Simulation summary

Formula; Symmetry; Functional; Remark; Result; experiment
Mn4Hg; I4/m; DFT (r2SCAN); -; "largest site-resolved magnetic moment 3.90 Bohr magnetons; μ_0M_s 0.00 T; unsigned degree of spin polarisation at E_F 0.00 %; ferromagnetic stabilization energy relative to the lowest competing magnetic order -162 meV per magnetic atom"; -
Mn4ScSi2; P4_2/mnm, tetragonal; DFT (r2SCAN); -; "largest site-resolved magnetic moment 3.02 Bohr magnetons; μ_0M_s 0.00 T; unsigned degree of spin polarisation at E_F 0.00 %; ferromagnetic stabilization energy relative to the lowest competing magnetic order -194 meV per magnetic atom"; -
GdIn3O6; Pca21; DFT (r2SCAN); the magnetic order is undecided; "largest site-resolved magnetic moment 6.84 Bohr magnetons; μ_0M_s 0.00 T; ferromagnetic stabilization energy relative to the lowest competing magnetic order -1 meV per magnetic atom"; -
V2MoO5; C2/c; hybrid DFT (HSE06); -; "largest site-resolved magnetic moment 1.45 Bohr magnetons; μ_0M_s 0.00 T; ferromagnetic stabilization energy relative to the lowest competing magnetic order -53 meV per magnetic atom"; -
Cu3TiP2; P2_1/m, monoclinic; r2SCAN+rVV10; the magnetic order is undecided; "largest site-resolved magnetic moment 0.39 Bohr magnetons; μ_0M_s 0.00 T; unsigned degree of spin polarisation at E_F 0.00 %; ferromagnetic stabilization energy relative to the lowest competing magnetic order -1 meV per magnetic atom"; -
CrC3O6; R-3, rhombohedral; r2SCAN+U+rVV10; -; "largest site-resolved magnetic moment 2.45 Bohr magnetons; μ_0M_s 0.00 T; ferromagnetic stabilization energy relative to the lowest competing magnetic order -10 meV per magnetic atom"; -
Ru3Se5F2; P2_1, monoclinic; r2SCAN+rVV10; the magnetic order is undecided; "largest site-resolved magnetic moment 1.05 Bohr magnetons; μ_0M_s 0.00 T; ferromagnetic stabilization energy relative to the lowest competing magnetic order -3 meV per magnetic atom"; -
Ni2Sb2Se5; Cmc2_1, orthorhombic; r2SCAN+rVV10; -; "largest site-resolved magnetic moment 1.22 Bohr magnetons; μ_0M_s 0.00 T; ferromagnetic stabilization energy relative to the lowest competing magnetic order -121 meV per magnetic atom"; -
MoInFeO6; P2_1, monoclinic; hybrid DFT (HSE06); -; "largest site-resolved magnetic moment 3.93 Bohr magnetons; μ_0M_s 0.00 T; ferromagnetic stabilization energy relative to the lowest competing magnetic order -147 meV per magnetic atom"; -
V3O4; I4_1md, tetragonal; r2SCAN+U; -; "largest site-resolved magnetic moment 1.81 Bohr magnetons; μ_0M_s 0.00 T; ferromagnetic stabilization energy relative to the lowest competing magnetic order -68 meV per magnetic atom"; -
MnSrGe; P4/mmm, tetragonal; DFT (r2SCAN); -; "largest site-resolved magnetic moment 3.89 Bohr magnetons; μ_0M_s 0.00 T; unsigned degree of spin polarisation at E_F 0.00 %; ferromagnetic stabilization energy relative to the lowest competing magnetic order -199.9 meV per magnetic atom"; MnSrGe (P4/nmm): ordered moment 3.29 μB (for Mn, at a low temperature, by neutron diffraction)
CoBaN; Cmcm, orthorhombic; DFT (r2SCAN); -; "largest site-resolved magnetic moment 1.40 Bohr magnetons; μ_0M_s 0.00 T; unsigned degree of spin polarisation at E_F 0.00 %; ferromagnetic stabilization energy relative to the lowest competing magnetic order -224.9 meV per magnetic atom"; -
PtAu2CrO6; Pn-3; r2SCAN+U; the magnetic order is undecided; "largest site-resolved magnetic moment 2.44 Bohr magnetons; μ_0M_s 0.00 T; ferromagnetic stabilization energy relative to the lowest competing magnetic order 0.0 meV per magnetic atom"; -
NiBi2O5; P2_12_12_1, orthorhombic; r2SCAN+U+rVV10; -; "largest site-resolved magnetic moment 1.68 Bohr magnetons; μ_0M_s 0.00 T; ferromagnetic stabilization energy relative to the lowest competing magnetic order -15 meV per magnetic atom"; -
Ba2Mn2Ni8Be5SiAs4; I4/mmm; DFT (r2SCAN); the magnetic order is undecided; "largest site-resolved magnetic moment 3.67 Bohr magnetons; μ_0M_s 0.06 T; unsigned degree of spin polarisation at E_F 5 %; ferromagnetic stabilization energy relative to the lowest competing magnetic order -505 meV per magnetic atom"; -
Ni7S16; R-3, rhombohedral; DFT (r2SCAN); the magnetic order is undecided; "largest site-resolved magnetic moment 1.21 Bohr magnetons; μ_0M_s 0.06 T; unsigned degree of spin polarisation at E_F 61 %"; -